## HfCdN₂ (I4₁/amd)
r²SCAN results
lattice constant a: 4.520 Å
lattice constant c: 9.936 Å
density: 10.43 g/cm³
mean distance to the nearest neighbour: 2.209 Å

## Zn2CrAl3O8 (R-3m)
revTPSS results
largest spin moment on one atom: 2.825 μB

## Ca₅SrSe₆ (C2/m)
HSE12 results
theoretical smallest direct gap: 4.038 eV

## RhMnZrGe (F4̄3m)
HSE06 results
bulk modulus: 199 GPa

## Ni₄Fe₂SeS₃ (Cm)
PBEsol+DMFT results
largest lasting moment of a d shell in the paramagnet: 0.361 μB
largest instantaneous moment of a d shell: 1.786 μB
mass enhancement of the quasiparticles: 1.604

## Au₄W (I4/m), ε_[100] = +1%, uniaxial
r²SCAN results
lattice constant c: 4.157 Å
density: 18.92 g/cm³
mean distance to the nearest neighbour: 2.829 Å
shortest distance from W to its first shell of neighbours: 2.838 Å
longest distance from W to its first shell of neighbours: 2.897 Å
mean transverse strain: -0.445 %

## potarite (PdHg) (P4/mmm)
MACE-MPA-0 (machine-learned potential) results
lowest optical phonon at the zone centre (negative if imaginary): 110.6 cm⁻¹

## Fe₄W (I4/m)
r²SCAN+rVV10 results
remark: doubtful
density of states within about 0.2 eV of the Fermi level: 1.367 states/eV per atom

## Hf3VN (Pm-3m)
PBEsol results
volume: 16.5 Å³ per atom

## PtNi3Ge4 (Pm), +3% uniaxial strain along [010]
PBEsol results
density of states within about 0.2 eV of the Fermi level: 0.321 states/eV per atom
energy relative to the unstrained cell: 4.106 meV/atom
uniaxial stress, positive in tension: 3.067 GPa

## CuFr₂Cl₅ (P4/mmm), (001) plane strained biaxially by -0.75%
PBEsol results
density of states within about 0.2 eV of the Fermi level: 0.509 states/eV per atom
spin polarisation near the Fermi level: 38.75 %
energy relative to the unstrained cell: 0.231 meV/atom
mean in-plane stress, positive in tension: -0.109 GPa

## Ga₅Sb₂AsTe₃ (Pmm2)
r²SCAN results
density: 5.412 g/cm³
mean distance to the nearest neighbour: 2.561 Å
lattice constant a: 4.215 Å
lattice constant b: 12.73 Å
lattice constant c: 6.004 Å
mean distance from the Te site to its first shell of neighbours: 2.647 Å

## Co₆FeMn (Cmmm)
PBEsol results
remark: doubtful
density of states within about 0.2 eV of the Fermi level: 1.387 states/eV per atom
spin polarisation near the Fermi level: -30.05 %
shear modulus (Hill average): 124.5 GPa
Young's modulus (Hill average): 307.3 GPa
largest spin moment on one atom: 1.904 μB
Poisson's ratio (Hill average): 0.234

## Al₄Ni₂CoMn (P4/mmm)
MACE-MPA-0 (machine-learned potential) results
lowest optical phonon at the zone centre (negative if imaginary): 117.4 cm⁻¹

## UGeS (I4/mmm)
HSE06 results
remark: doubtful; without LO-TO splitting
highest zone-center phonon frequency: 271 cm⁻¹

## C8H18N2Te4 (C2/m), at 0.5 GPa
HSE06+D3(BJ) results
lowest optical phonon at the zone centre (negative if imaginary): -52.65 cm⁻¹

## TiPtMo (Cmmm)
HSE06 results
density of states within about 0.2 eV of the Fermi level: 0.645 states/eV per atom

## D023 Pd₃Mn (I4/mmm)
MS-B86bl results
remark: not the ground state
net magnetic moment: 1.24 μB per atom

## AlAs2GaN4 (I-4)
r²SCAN results
volume: 13.1 Å³ per atom

## Ga₂CoZr (Cmcm)
HSE06 results
density of states within about 0.2 eV of the Fermi level: 0.364 states/eV per atom
shear modulus (Hill average): 78.08 GPa
Young's modulus (Hill average): 199.7 GPa
Poisson's ratio (Hill average): 0.279
longitudinal speed of sound in a polycrystal: 5.665 km/s
transverse speed of sound in a polycrystal: 3.136 km/s

## FeCaSrGeO₆ (F4̄3m), at the lattice parameters of SrCaFeSnO₆
HSE06 results
theoretical band gap: 0.00 eV

## C₂₆H₃₄N₄ (P1̄), under an applied pressure of 3 GPa
r²SCAN+D3(BJ) results
remark: doubtful: the cell isn't fully relaxed
volume: 6.9 Å³ per atom
experiment: C26H34N4 (P-1) at ambient pressure: volume = 8.30 Å³/atom (173 K, diffraction)

## Co₃MoW₂ (Pmm2), under an applied pressure of 3 GPa
PET-OMAD-S (machine-learned potential) results
volume: 12.7 Å³ per atom

## CrCu₂Na₂Te₄ (C2/m)
PBEsol results
density of states within about 0.2 eV of the Fermi level: 0.291 states/eV per atom
spin polarisation near the Fermi level: 15.60 %
largest spin moment on one atom: 3.019 μB

## Ni₂PdCoFe₄ (I4/mmm)
r²SCAN results
remark: doubtful: it includes the strain energy of another functional's geometry
formation energy: -0.04 eV per atom

## C10H6As4O4 (Fmmm)
r²SCAN+D3(BJ)-ATM results
density of states within about 0.4 eV of the Fermi level: 0.050 states/eV per atom

## Sr₄BaO₅ (C2/m)
HSE06 results
theoretical smallest direct gap: 4.455 eV

## CoFeY (Imma)
PBEsol results
net magnetic moment: 0.91 μB per atom

## Bi₂ZnTe (R3m), at the lattice parameters of ZnSb₂Te
PBEsol+D3 results
shear modulus (Hill average): 10.47 GPa
Young's modulus (Hill average): 29.62 GPa
elastic constant C11: 73.22 GPa
elastic constant C12: 49.68 GPa
elastic constant C13: 45.58 GPa
elastic constant C33: 91.70 GPa

## ErKS₂ (P6₃/mmc)
HISS results
net magnetic moment: 0.75 μB per atom

## MoCu2B4 (Immm), +2.25% uniaxial strain along [010]
r²SCAN results
density of states within about 0.2 eV of the Fermi level: 0.538 states/eV per atom
energy relative to the unstrained cell: 3.188 meV/atom
uniaxial stress, positive in tension: 5.463 GPa

## Al₂Fe₂Si (P3̄m1)
MACE-MPA-0 (machine-learned potential) results
elastic constant C44: 77.17 GPa
Poisson's ratio (Hill average): 0.293
longitudinal speed of sound in a polycrystal: 6.948 km/s
transverse speed of sound in a polycrystal: 3.758 km/s
elastic Debye temperature: 527.0 K